Calculated properties

Within MACE-MPA-0 (machine-learned potential), InGaAs2 [Cm] is found to have a bulk modulus of 55 GPa. CuPt-ordered InAs0.5Sb0.5 (applied [1-100]–[11-20] shear of +3.6%) was studied in PBE, where its calculated band gap equals 0.00 eV. Measurements on InAs0.5Sb0.5 (alloy, zinc blende, F-43m) find a band gap of 0.11 eV (film, 5 K, magneto-infrared transmission). Ba8NBi4F [C2/m] (+1% strain along [001], no Poisson relaxation) was studied in LDA, where its energy relative to the unstrained cell equals 0.773 meV/atom and its uniaxial stress, positive in tension equals 0.692 GPa. 3R-MoS2 [R3m] (at 6 GPa) was studied in GW (G₀W₀@PBE), where its calculated smallest direct gap equals 2.130 eV.